Crystal & Space group & Functional & Result & measured \\
\hline
tetragonal Tl3In5Se8 & P422, #89 & hybrid DFT (HSE06) & computed E_g^dir 0.85 eV & - \\
spinel MgAl2Se4 & - & hybrid DFT (HSE06) & computed E_g^dir 2.68 eV; mass density 4.22 g cm⁻³; decomposition energy (negative if stable) 39 meV/atom & - \\
triclinic LiSb3O4I2 & P1, #1 & hybrid DFT (HSE06) & computed E_g^dir 3.00 eV & - \\
MgMnSeS & P4/nmm & hybrid DFT (HSE06) & computed E_g^dir 2.88 eV & - \\
orthorhombic Hg2MoO4 (mercury(I) molybdate) & I222, #23 & hybrid DFT (HSE06) & computed E_g^dir 3.13 eV & - \\
BiBr & C2/m & r2SCAN+rVV10 & computed E_g^dir 0.97 eV & - \\
monoclinic Cd3PI3 & Pm, #6 & hybrid DFT (HSE06) & computed E_g^dir 2.31 eV & - \\
Rb2LuSi4O10F & P21/m & DFT (r2SCAN) & computed E_g^dir 5.47 eV & - \\
PtSe2 & P-3m1 & hybrid DFT (HSE06) & computed E_g^dir 1.27 eV & - \\
BaZnAsP & Imm2 & hybrid DFT (HSE06) & computed E_g^dir 0.47 eV & - \\
MgAlBO4 & Pnma & hybrid DFT (HSE06) & computed E_g^dir 8.41 eV; mass density 3.46 g cm⁻³; decomposition energy (negative if stable) -14 meV/atom & density = 3.48 g/cm³ (sinhalite, single crystal, natural gem, some iron) \\
cubic BaPtBr6 & F-43m, #216 & hybrid DFT (HSE06) & computed E_g^dir 1.85 eV & - \\
K4B10O15(OH)4 & C2/c & hybrid DFT (HSE06) & computed E_g^dir 7.01 eV & - \\
tetragonal BaTiO3 & P4mm & hybrid DFT (HSE06) & computed E_g^dir 3.69 eV & smallest direct gap = 3.05 eV (tetragonal, single crystal, 298 K, from k^2 extrapolation, optical absorption edge) \\
monoclinic AuI2Cl & C2/m, #12 & hybrid DFT (HSE06) & computed E_g^dir 0.82 eV & - \\
MgTeO4 & P2/c & hybrid DFT (HSE06) & computed E_g^dir 3.91 eV; mass density 5.44 g cm⁻³; decomposition energy (negative if stable) -50 meV/atom & - \\
monoclinic KI2O5F & Cm, #8 & r2SCAN+rVV10 & computed E_g^dir 2.95 eV & - \\
tetragonal TiOF2 (titanyl fluoride) & I4cm, #108 & hybrid DFT (HSE06) & computed E_g^dir 4.99 eV & - \\
orthorhombic YGaSe3 & Cmc21, #36 & HSE06+D3 & computed E_g^dir 2.09 eV; mass density 5.01 g cm⁻³; decomposition energy (negative if stable) 69 meV/atom & - \\
tetragonal Li2CuBN2 & P42/mnm, #136 & hybrid DFT (HSE06) & computed E_g^dir 3.75 eV; mass density 3.31 g cm⁻³; decomposition energy (negative if stable) 130 meV/atom & - \\
monoclinic ordered HfSe0.4S2.6 & P21/m, #11 & HSE06+D3 & computed E_g^dir 1.73 eV; mass density 6.12 g cm⁻³; decomposition energy (negative if stable) 2 meV/atom & - \\
tetragonal LiInBr2 & I-42d, #122 & hybrid DFT (HSE06) & computed E_g^dir 3.48 eV & - \\
orthorhombic WO2Cl2 (tungstyl chloride) & Pmc21, #26 & hybrid DFT (HSE06) & computed E_g^dir 3.27 eV & WO2Cl2 (Cc): band gap = 2.8 eV (UV-vis diffuse reflectance) \\
monoclinic Li10Ni2Mn3O15 & C2/m, #12 & r2SCAN+U & computed E_g^dir 1.85 eV & - \\
hexagonal LiBH4 (lithium tetrahydridoborate) & P63mc, #186 & hybrid DFT (HSE06) & computed E_g^dir 8.14 eV & - \\
β-KBiP2Se6 & - & hybrid DFT (HSE06) & computed E_g^dir 2.63 eV & - \\
tetragonal KNa2Ag2Cl5 & I4/mmm, #139 & DFT (r2SCAN) & computed E_g^dir 3.39 eV & - \\
orthorhombic SrLu2Al2O7 & Ima2, #46 & hybrid DFT (HSE06) & computed E_g^dir 5.79 eV & - \\
monoclinic Nb2WSe4Br2 & Cm, #8 & r2SCAN+rVV10 & computed E_g^dir 1.26 eV & - \\
SrNb2V2O11 & Cm & hybrid DFT (HSE06) & computed E_g^dir 3.70 eV & band gap = 2.01 eV (powder, UV-vis diffuse reflectance) \\
orthorhombic SrCaGe & Pnma, #62 & hybrid DFT (HSE06) & computed E_g^dir 0.88 eV & - \\
orthorhombic Na3In2As3 & Pmmn, #59 & hybrid DFT (HSE06) & computed E_g^dir 0.27 eV & - \\